Q: What does RPBE+U give for cassiterite (SnO$_2$) (4.5 GPa)?
A: The theoretical smallest direct gap is 0.755 eV.
In the lab, SnO2 (P42/mnm) at ambient pressure shows an optical gap of 3.63 eV (powder, diffuse reflectance).

Task: estimate the HSE06@PBE result for wurtzite GaN (space group P63mc) (+1% biaxial strain in the (0001) plane).
Answer: theoretical smallest direct gap 3.085 eV
Measurements on unstrained GaN (2H, P63mc) find a band gap of 3.44 eV (direct).

Task: estimate the DFT (LDA) result for Sc2Ge2S5 (space group P-3m1).
Answer: theoretical smallest direct gap 0.711 eV

Task: estimate the PBE+D3(BJ) result for SnSSe (space group Cm).
Answer: theoretical smallest direct gap 0.758 eV

Q: What does HSE06@PBE give for Zn$_2$MgCdSe$_4$ (space group P$\bar{4}$2m) (biaxially strained by +1.6% in the (110) plane)?
A: The theoretical smallest direct gap is 1.922 eV.

Q: What does DFT-r2SCAN give for ZnLiPS$_4$ (space group I$\bar{4}$) (2 GPa)?
A: The theoretical smallest direct gap is 3.448 eV.

Task: estimate the r2SCAN+D3(BJ) result for Al$_2$AsSb (space group R3m) (-1% strain applied along the [11$\bar{2}$0] axis).
Answer: theoretical smallest direct gap 0.874 eV

Q: What does vdW-DF-cx give for an atomically thin sheet of Ga$_2$SeS (in-plane ε$_{xx}$ = ε$_{yy}$ = +4%)?
A: The theoretical smallest direct gap is 1.364 eV.

Task: estimate the optB86b-vdW result for HfGeO$_4$ (space group I4$_1$md) (lattice parameters set to HfTiO$_4$ values).
Answer: theoretical smallest direct gap 1.593 eV

Task: estimate the HSE06@PBE result for Zn$_3$CdS$_3$Se (space group Pm) (biaxially strained by +1.5% in the (001) plane).
Answer: theoretical smallest direct gap 2.619 eV

Q: What does DFT-r2SCAN give for ZrGeSiN4 (space group Cm)?
A: The theoretical smallest direct gap is 0.595 eV.

Task: estimate the DFT-r2SCAN result for rock salt PbTe (space group Fm$\bar{3}$m).
Answer: theoretical smallest direct gap 1.094 eV
Experimentally, PbTe (Fm-3m) has a smallest direct gap of 0.32 eV (rocksalt, 300 K).